Computed values

r²SCAN predicts that RuNiAl2 [P4/mmm] (+3% equibiaxial strain in (100)) has a c-axis lattice parameter of 3.102 Å, a calculated density of 6.823 g/cm^3, an average nearest-neighbour interatomic distance of 2.529 Å, a shortest Ni–X distance (X in the first shell) of 2.529 Å, a maximum first-shell Ni–neighbour separation r_max of 2.609 Å and an ε⊥ (normal to the (100) plane) of -1.900 %.
vdW-DF2 gives InSb4Se7 [P-3m1] a density of states within about 0.4 eV of the Fermi energy of 0.241 states/eV per atom.
HSE06 gives LiTiPtGa [P4/nmm] a computed energy band gap of 0.00 eV.
GGA-PBEsol gives BaPt3Cu2 [P6/mmm] a computed energy band gap of 0.00 eV.
B3LYP gives InSbF6 [C2/m] (+3% uniaxial strain along [100]) a computed minimum direct band gap of 5.247 eV.
r²SCAN+D3(BJ)-ATM predicts that C16H6S6 [C2/c] (at 3 gigapascals) has a computed minimum direct band gap of 1.662 eV.
PBEsol+DMFT gives Ru8Ge [I4/mmm] a max. long-lived d moment (PM state) of 0.116 μ_B, a largest instantaneous d-shell moment m_inst of 1.586 μ_B and a QP mass enhancement of 1.209.
PET-OMat-S (machine-learned potential) predicts that VCo3B2 [P6/mmm] has a K0 of 234 GPa.
PET-MAD-S 1.6 (machine-learned potential) predicts that Hf3Co6B3Si2Ge [Fmm2] (-2.25% equibiaxial strain in (001)) has an average volume per atom of 11.4 Å^3/atom.
BLYP predicts that Cs3RhF6 [R-3] (remark: doubtful: it includes the strain energy of another functional's geometry) has an energy relative to the C2/m phase of -0.11 meV per atom.
r²SCAN+rVV10 predicts that C16H4F10N4 [P-1] (at 4 gigapascals) has an average volume per atom of 9.0 Å^3/atom. When C16H4F10N4 (P-1) at ambient pressure is measured, the volume is 10.82 Å³/atom (100 K, diffraction).
MACE-MPA-0 (machine-learned potential) predicts that InCuS [R-3m] has a formation enthalpy of -0.02 eV atom⁻¹.
SOGGA predicts that Ba4Cu2S5O [C2/m] (remark: doubtful) has a harmonic mean of the directional hole effective masses of 0.225 m_0.
GGA-PBEsol gives La2C2N4O [C2/c] (remark: doubtful) a harmonic mean of the directional hole effective masses of 1.567 m_0.
MACE-MPA-0 (machine-learned potential) gives ZrRu3N4 [Cmmm] (at 12 gigapascals) an average volume per atom of 10.1 Å^3/atom.
GGA-PBEsol gives W4Ni [I4/m] (-1% equibiaxial strain in (001)) an average volume per atom of 14.7 Å^3/atom.